Calculated properties

cubic HfRuRhGa (F-43m, #216)
functional: DFT-PBEsol
calculated band gap: 0.00 eV

tetragonal La3Si2N3O4 (I-4m2, #119)
functional: HISS+SOC
calculated band gap: 2.79 eV

L12 MnNi3 (Pm-3m), +2% uniaxial strain along [001]
functional: HISS
calculated band gap: 0.00 eV
expt.: unstrained MnNi3 (ordered fcc, Pm-3m): band gap 0 eV (metallic, no gap)

monoclinic Mg2NbN3 (C2/m, #12)
functional: DFT-PBEsol
calculated band gap: 0.82 eV

orthorhombic TaZr3 (Pmm2, #25)
functional: SOGGA
calculated band gap: 0.00 eV

tetragonal Hg5Zn2Te7 (I-4m2, #119)
functional: DFT-r2SCAN
calculated band gap: 0.00 eV

orthorhombic In4AlP3Sb2 (Imm2, #44), at 8 gigapascals
functional: DFT-HSE06
calculated band gap: 1.09 eV

tetragonal TaPd2 (I4/mmm, #139)
functional: PBEsol+DMFT
calculated band gap: 0.00 eV

tetragonal AgZnNO4 (I-4, #82)
functional: DFT-r2SCAN
calculated band gap: 1.87 eV

tetragonal Ba2ZrSnO6 (I4/m, #87)
functional: DFT-HSE06
calculated band gap: 5.93 eV
expt.: BaZr0.5Sn0.5O3 (alloy, Pm-3m): band gap 4.2 eV (UV-vis diffuse reflectance at room temperature)

triclinic Mg6SO3Se2 (P1, #1)
functional: DD-RSH-CAM
calculated band gap: 3.63 eV

orthorhombic GeSi5C6 (Pmm2, #25)
functional: GLLB-SC
calculated band gap: 2.41 eV

tetragonal MgTaPt2 (P4/mmm, #123)
functional: HISS
calculated band gap: 0.00 eV

triclinic Li2ZnGeTe2Se2 (P1, #1)
functional: B3LYP
calculated band gap: 2.55 eV

stannite Cu2CdSnSe4, uniaxial strain ∥ [001]: +3%
functional: HSEsol
calculated band gap: 0.65 eV
expt.: unstrained Cu2CdSnSe4 (stannite, I-42m): band gap 0.9 eV (298 K)

HgZn4Te5 (R3m), at 1 GPa
functional: DFT-HSE06
calculated band gap: 1.36 eV